According to PBE, Fe$_{4}$AsP in P2$_{1}$/m (spins ferromagnetic) has a ΔE$_{f}$ of -0.24 eV per atom.
According to MACE-MPA-0 (machine-learned potential), GaInAsSb in P3m1 has a ΔE$_{f}$ of -0.21 eV per atom.
At the PBEsol level, a sheet of Pt3SeS5 (+2.25% biaxial strain in its plane) shows an average nearest-neighbour interatomic distance of 2.407 Å, a thickness excluding van der Waals radii of 2.479 Å, a smallest first-neighbour distance of selenium of 2.496 Å and a d$_{max}$ from Se to its first coordination shell of 2.496 Å.
According to PBEsol, Fe$_{2}$Co$_{2}$PdNi$_{3}$ in Pmm2 (+4.5% shear strain between [100] and [010]) has a near-Fermi-level density of states (DOS, window half-width ≈ 0.2 eV) of 0.766 states/eV per atom, a spin polarization near the Fermi level of -57.36 %, a largest on-site spin moment of 2.911 Bohr magnetons, an energy difference ΔE with respect to the unstrained lattice of 10.53 meV atom⁻¹ and a shearing stress (τ) of 6.632 GPa.
According to BLYP, ZrNbSiGe in Pmmm has a near-Fermi-level density of states (DOS, window half-width ≈ 0.2 eV) of 0.498 states/eV per atom.
At the LDA level, a sheet of GeS shows a hole effective mass m$_{h}$* harmonically averaged over directions of 0.211 m₀ and an average in-plane Young's modulus Y$_{2D}$ of 32.21 N/m.
At the LAK level, Bh-ordered CoPt (at 8 GPa) shows a near-Fermi-level density of states (DOS, window half-width ≈ 0.2 eV) of 0.761 states/eV per atom, a mean magnitude of the group velocity on the Fermi surface of 4.614 10⁵ m/s, a spin polarization near the Fermi level of -65.70 % and a largest on-site spin moment of 2.123 Bohr magnetons. When CoPt (P4/mmm) at ambient pressure is measured, the ordered moment is 1.7 μB (powder, for Co, neutron diffraction).
At the SevenNet-0 (machine-learned potential) level, NbMnC in Pnc2 shows a volume of 11.8 Å3/atom.
At the PET-OMat-S (machine-learned potential) level, C15 ZrZn2 in Fd-3m (-2% uniaxial strain along [001]) shows a volume of 16.8 Å3/atom. Experimentally, unstrained ZrZn2 (Fd-3m) has a volume of 16.86 Å³/atom (diffraction).
At the PBEsol level, BeHgZnTe3 in Cm shows a hole effective mass m$_{h}$* harmonically averaged over directions of 0.191 m₀.
At the r2SCAN level, Ni$_{4}$GeSi$_{3}$ in P2$_{1}$ shows a crystallographic density D$_{x}$ of 6.639 g/cm^3, an average nearest-neighbour interatomic distance of 2.277 Å, a unit-cell edge length a of 5.125 Å, a lattice parameter b of 5.628 Å, a lattice constant c of 6.792 Å and a β angle of the conventional unit cell of 90.01 deg.
According to PBEsol, Nb$_{6}$AlSb in Pm$\bar{3}$ has a near-Fermi-level density of states (DOS, window half-width ≈ 0.2 eV) of 1.348 states/eV per atom.
According to LDA, LiCaAlP2 in Pmmm (-0.75% biaxial strain in the (001) plane) (remark: doubtful: it relaxed to a cell whose proportions differ from the given one's by over 8%) has a near-Fermi-level density of states (DOS, window half-width ≈ 0.2 eV) of 0.454 states/eV per atom, an energy difference ΔE with respect to the unstrained lattice of 1.143 meV atom⁻¹ and a mean biaxial stress (tension positive) of -0.720 GPa.
At the PBE+rVV10L level, Sc$_{3}$InN$_{4}$ in Pm$\bar{3}$m shows a ΔE$_{f}$ of -1.41 eV per atom.
At the PET-OMat-S (machine-learned potential) level, Ga$_{2}$AlBN$_{4}$ in Pm shows a volume of 9.9 Å3/atom.
According to PBE, double perovskite Ba2MgWO6 in Fm-3m (-1.5% uniaxial strain along [001]) has a crystallographic density D$_{x}$ of 7.076 g/cm^3, an average nearest-neighbour interatomic distance of 2.147 Å, a smallest first-neighbour distance of oxygen of 1.940 Å, a d$_{max}$ from O to its first coordination shell of 2.155 Å and a mean ε$_{trans}$ of 0.477 %.